Task: estimate the PET-OMat-S (machine-learned potential) result for B on the C site (next to 4 Nb and 2 Ta) in Ta₂NbC₃ [I4/mmm, No. 139] (1-in-15 replacement).
Answer: substitutional energy -0.10 eV

Q: What does PBEsol give for the (110) surface of InAlN2 [I-42d] (10.0 Å film)?
A: The conduction band minimum below the vacuum level is 4.37 eV.

Q: What does PET-OMat-S+D3(BJ) (machine-learned potential) give for ordered In₂S₁.₅Te₁.₅ [Cm, No. 8] (remark: without LO-TO splitting)?
A: The highest-frequency Γ mode without LO–TO splitting is 295 cm-1.

Task: estimate the vdW-DF-cx result for a 2D sheet of GaS.
Answer: ionization potential (IP) 6.18 eV

In the lab, SiO2 (P3121) shows a band gap of 8.6 eV (XPS valence edge plus core-level electron energy loss onset).
Q: What does PBE give for alpha-quartz SiO2 [P3121]?
A: The calculated bandgap energy is 5.72 eV.

Q: What does PBE give for AuCu3-type LaPd₃ (111) (9.6 Å thick)?
A: The DOS within ~0.2 eV of E_F is 0.356 states/eV per atom.

In experiments on Si0.5Ge0.5 (alloy, amorphous), the optical gap is 1.43 eV (film, hydrogenated a-Si,Ge:H, about 50 at.% Ge, magnetron sputtered, Tauc plot).
Task: estimate the PW91 result for the (100) surface of SiGe [I-4m2] (3.9 Å film, hydrogen-capped).
Answer: calculated bandgap energy 2.05 eV

Q: What does EAM (force field) give for FeCoNi₂ [Pmmm, No. 47]?
A: The G_Hill is 64.41 GPa and the polycrystalline Young's modulus (Hill) is 170.7 GPa.

Task: estimate the WC result for Sb on the Se site in a sheet of ordered InSe₀.₅S₀.₅ (1-in-8 replacement).
Answer: conduction band minimum below the vacuum level 5.48 eV

Q: What does PBEsol give for ordered Mg₀.₅Zn₀.₅O [Pmn2₁, No. 31]?
A: The a is 3.265 Å, the unit-cell edge length b is 5.468 Å and the c-axis lattice parameter is 5.532 Å.

Task: estimate the WC result for Sr2TiVO6 [P4/mmm].
Answer: volume per atom 11.5 Å3/atom

Task: estimate the LDA result for PdNi₆AgIn₄ [Pmm2, No. 25].
Answer: DOS within ~0.4 eV of E_F 0.759 states/eV per atom